Formula  Space group  System  Functional  Remark  Enthalpy of formation [eV atom⁻¹]  experimental value
CrMoO6  Pmc21, #26  -  revTPSS  doubtful: it includes the strain energy of another functional's geometry  -1.55  -
Ba2SrTi3O9  Cmmm, #65  -  DFT (r2SCAN)  -  -3.46  -
CoCrSi2  P21  -  MACE-MPA-0 (machine-learned potential)  -  -0.42  -
Zr6CO  P312  -  DFT (r2SCAN)  -  -1.04  -
TiTaO4  I41md, #109  -  BLYP  doubtful: it includes the strain energy of another functional's geometry  -3.03  -
BiTeCl  P63mc, #186  -  DFT (LDA)  doubtful: it includes the strain energy of another functional's geometry  -0.70  formation enthalpy -165.2 kJ/mol (298 K, from decomposition vapour pressure data)
ordered Ta0.2Nb0.8N  P-6m2, #187  -  DFT (r2SCAN)  -  -1.34  -
Ba2ScTaO6  Amm2  -  SevenNet-l3i5+D3(BJ) (machine-learned potential)  -  -3.22  -
orthorhombic MgSiN2  Pna21, #33  -  revPBE  doubtful: it includes the strain energy of another functional's geometry  -0.98  -
InGaAl6As8  Imm2, #44  -  PBE+D3  doubtful: it includes the strain energy of another functional's geometry  -0.42  -
PtCrSb2  P-3m1, #164  -  MACE-MPA-0 (machine-learned potential)  -  -0.21  -
Nb3W3C5  Cm  -  DFT-PBEsol  -  -0.32  -
Sn2SiGeSe2S6  -  2D form  MACE-MPA-0 (machine-learned potential)  -  -0.32  -
Mg2SnS4  Pnma  -  DFT-PBE  -  -0.97  -
Na2Ba6BiSbO12  R-3, #148  -  DFT (LDA)  -  -2.52  -
InY2AlN4  P3m1, #156  -  RPBE  doubtful: it includes the strain energy of another functional's geometry  -0.95  -